DFT results

KICl (space group Cm) by DFT-PBEsol -> unit-cell parameter a 22.94 angstrom, b-axis lattice constant 4.524 angstrom, c-axis length 4.563 angstrom, density 2.827 g/cc, ⟨d_NN⟩ 2.906 angstrom, β angle of the conventional unit cell 91.41 °
rhombohedral BS (boron monosulfide) (space group R3m, No. 160) by r2SCAN+rVV10 -> unit-cell parameter a 3.034 angstrom, c-axis length 20.62 angstrom, density 2.599 g/cc, ⟨d_NN⟩ 1.834 angstrom, shortest interatomic distance involving B 1.724 angstrom; vs expt.: a = 3.052, c = 20.412 Å (rhombohedral, gamma-GaS type, hexagonal setting, powder X-ray diffraction)
Cu2CdSnSe3Te (space group Cm), -1.5% biaxial strain in the (010) plane by DFT-r2SCAN -> unit-cell parameter a 8.304 angstrom, b-axis lattice constant 8.519 angstrom, c-axis length 7.074 angstrom, density 5.886 g/cc, ⟨d_NN⟩ 2.480 angstrom, shortest center-to-vertex distance in the Sn coordination polyhedron 2.576 angstrom
yuanjiangite (SnAu) by DFT-PBEsol -> unit-cell parameter a 4.336 angstrom, c-axis length 5.540 angstrom, density 11.62 g/cc, ⟨d_NN⟩ 2.816 angstrom; vs expt.: a = 4.322, c = 5.522 Å (B8_1), density = 11.6 g/cm³ (NiAs type)
cubic Al3BN4 (space group P-43m, No. 215), at 4.5 GPa by DFT-r2SCAN -> unit-cell parameter a 4.167 angstrom, density 3.392 g/cc, ⟨d_NN⟩ 1.728 angstrom, shortest center-to-vertex distance in the B coordination polyhedron 1.647 angstrom, longest B–neighbour distance in the first coordination sphere 1.647 angstrom, (V − V_0)/V_0 -1.805 %
orthorhombic In5As3SO2 (space group Pmm2, No. 25) by DFT-r2SCAN -> unit-cell parameter a 3.966 angstrom, b-axis lattice constant 12.54 angstrom, c-axis length 5.810 angstrom, density 4.957 g/cc, ⟨d_NN⟩ 2.321 angstrom, shortest center-to-vertex distance in the As coordination polyhedron 2.574 angstrom
monoclinic ordered CdS0.75Se0.25 (space group Cm, No. 8) by DFT-r2SCAN -> unit-cell parameter a 15.51 angstrom, b-axis lattice constant 4.208 angstrom, c-axis length 7.284 angstrom, density 4.945 g/cc, ⟨d_NN⟩ 2.559 angstrom, β angle of the conventional unit cell 118.0 °
rhombohedral GeSb2Se2Te2 (space group R-3m, No. 166), +2% biaxial strain in the (10-10) plane by DFT-r2SCAN -> unit-cell parameter a 4.126 angstrom, c-axis length 39.17 angstrom, density 6.182 g/cc, ⟨d_NN⟩ 2.900 angstrom, shortest center-to-vertex distance in the Se coordination polyhedron 2.805 angstrom, longest Se–neighbour distance in the first coordination sphere 3.173 angstrom